First-principles data

compound	symmetry	system	method	result	experiment
orthorhombic RhTe3	Pnnm	-	r2SCAN+D4	transport spin polarisation Pt (negative for minority spin) 0.0 %; vF (rms) 2.19 10⁵ m/s; lowest intraband plasma frequency over all polarization directions 0.46 eV; maximum Drude plasma frequency 0.56 eV; resistivity–mean free path product 445.0 10⁻¹⁶ Ω m²; ρλ along the best axis 366.0 10⁻¹⁶ Ω m²	-
ZrTi2O	Cmmm	-	anisotropic Eliashberg theory in PBEsol	anisotropic Eliashberg Tc 0.2 K	-
cubic Ta2ReTc	Fm-3m	-	phonons alone in PBEsol, at 300 K	electronic mean free path ℓ at T = 300 K 46.3 nm	-
TaWSi4	Cmmm	-	r2SCAN, from the optical spectrum	ωp,intra 4.43 eV	-
tetragonal MgFe2B2	I4/mmm	-	PBEsol	density ρ 5.36 g/cm3; DOS(EF) 0.52 per eV per atom	-
cubic MnFeAl2	Fm-3m	-	PBE	largest local moment 2.25 μB; net magnetization 0.63 T; abs(P(EF)) 85 %; energy change from FM to the most stable non-FM ordering 13 meV per magnetic atom	MnFeAl2 (alloy, Pm-3m): saturation moment per atom 0.4725 μB (5 K, vibrating sample magnetometry)
NbRhSb	F-43m	-	r2SCAN+rVV10	ΔHf -0.43 eV atom⁻¹	-
tetragonal SrBiO2Cl	P4/mmm	-	r2SCAN+rVV10	low-frequency dielectric constant 23.6	-
orthorhombic GeNCl	Pca2_1	-	r2SCAN+D4	cell volume per atom 19.7 Å³ per atom	-
hexagonal CaPdAs	P-6m2	-	PBEsol, fully quasi-harmonic	mean linear thermal expansion coefficient at 300 K (full QHA, PBEsol) 12.8 ppm/K	-
Zn5Sb2Br4	P321	-	r2SCAN+rVV10	ΔHf -0.45 eV atom⁻¹	-
orthorhombic ThIr	Pnma	-	PBEsol, fully quasi-harmonic	mean linear thermal expansion coefficient at 300 K (full QHA, PBEsol) 6.7 ppm/K	-
monoclinic LiBaInAs2	P2/m	-	HSE06	computed electronic band gap 0.75 eV	-
MgCN2	R-3m	-	HSE06	electronic contribution to the dielectric constant 3.19; lowest optical phonon frequency at Γ 255 cm⁻¹; max. Gamma-point phonon frequency (incl. LO/TO splitting) 2320 cm⁻¹	-
tetragonal BaIr2P2	I4/mmm	-	r2SCAN+rVV10	cell volume per atom 19.7 Å³ per atom	volume 19.58 Å³/atom (diffraction)
tetragonal Li2SrSnS4	I-42m	-	r²SCAN	density ρ 3.23 g/cm3; cohesive energy (E_coh) 3.93 eV atom⁻¹	density 3.296 g/cm³ (tetragonal, calculated from X-ray cell)
PbCl2-type BaBrCl	Pnma	-	r²SCAN	net magnetization 0.00 μB/atom	-
cubic NbW3	Fm-3m	-	PBEsol, fully quasi-harmonic	mean linear thermal expansion coefficient at 300 K (full QHA, PBEsol) 4.7 ppm/K	-
BiPO4	I41/a	-	r²SCAN	net magnetization 0.00 μB/atom	-
Zr2Te4O11Cl2	P-1	-	r2SCAN+rVV10	cell volume per atom 16.8 Å³ per atom	volume 16.95 Å³/atom (100 K, diffraction)
cubic Ca4Sb3	I-43d	-	r²SCAN	density ρ 4.11 g/cm3; cohesive energy (E_coh) 3.46 eV atom⁻¹; DOS(EF) 0.75 per eV per atom	-
triclinic VO2(ClO2)	P1	non-spin-polarized	r2SCAN+rVV10	cell volume per atom 13.1 Å³ per atom	-
HgCl	I4/mmm	-	HSE06+D3	cell volume per atom 27.1 Å³ per atom	volume 27.35 Å³/atom (diffraction)
rhombohedral ScAlSe3	R3m	-	rev-vdW-DF2	net magnetization 0.00 μB/atom	-
zinc telluride	-	carriers: holes	PBEsol, with the gap widened to HSE06's	optical dielectric constant ε∞ with the gap opened to match HSE06 7.5; total (electronic + ionic) dielectric constant with the gap shifted to that of HSE06 10.2	-
cubic VRu3C	Pm-3m	-	r²SCAN	density ρ 9.62 g/cm3; decomposition energy ΔEd (compound minus competing phases) 301 meV/atom; cohesive energy (E_coh) 6.18 eV atom⁻¹; DOS(EF) 0.85 per eV per atom	-
PrRhSn	P-62m	-	r2SCAN+rVV10	density ρ 9.01 g/cm3; decomposition energy ΔEd (compound minus competing phases) -68 meV/atom; DOS(EF) 0.77 per eV per atom	-
monoclinic Be2Sb2O5	C2/c	-	r²SCAN	net magnetization 0.00 μB/atom	-
orthorhombic BeAs2	C222_1	-	r²SCAN	density ρ 4.29 g/cm3; decomposition energy ΔEd (compound minus competing phases) 60 meV/atom; cohesive energy (E_coh) 3.36 eV atom⁻¹	-
Mo2Pb9S4	P-3m1	-	r2SCAN+rVV10	cell volume per atom 25.2 Å³ per atom	-
rhombohedral Ba2BiI	R-3m	-	r2SCAN+rVV10	electron effective mass m* 0.39 m₀	-
cubic Na12BeTe3F8	I-43m	-	r²SCAN	cell volume per atom 17.3 Å³ per atom	-